First-principles data

[DFT-PBE] 3C-SiC (F-43m), at 5 GPa (remark: without LO-TO splitting): maximum zone-center phonon frequency (no LO-TO splitting) = 813 cm-1 [experimental value: SiC (3C (zinc blende), F-43m) at ambient pressure: highest zone-centre phonon 797.5 cm⁻¹ (292 K, FTIR reflectance)]
[DFT-PBEsol] B2 IrAl (remark: without LO-TO splitting): maximum zone-center phonon frequency (no LO-TO splitting) = 294 cm-1